DFT results

We ran optB86b-vdW on Tl2SrS2 (R-3m) and found that its mean atomic volume is 29.3 Å³ per atom.
When ThNiAl (P-62m) is calculated with GGA-PBEsol, the mean atomic volume is 18.8 Å³ per atom.
We ran r²SCAN+rVV10 on BaAl2TeI6 (P1) and found that its mean atomic volume is 41.9 Å³ per atom.
We ran r²SCAN on Ni2BaGe (#59) and found that its mean atomic volume is 26.7 Å³ per atom.
We ran r²SCAN on La3AgGeO7 (P63) and found that its mean atomic volume is 14.7 Å³ per atom.
We ran r²SCAN+rVV10 on Pb2Bi2O5 (C2/m) and found that its mean atomic volume is 18.2 Å³ per atom.
We ran HSE on chalcopyrite GaAgSe2 (#122) and found that its mean atomic volume is 25.1 Å³ per atom. In the lab, it shows a volume of 24.42 Å³/atom (diffraction).
We ran r²SCAN on AgCs2GeCl5 (#46) and found that its mean atomic volume is 33.9 Å³ per atom.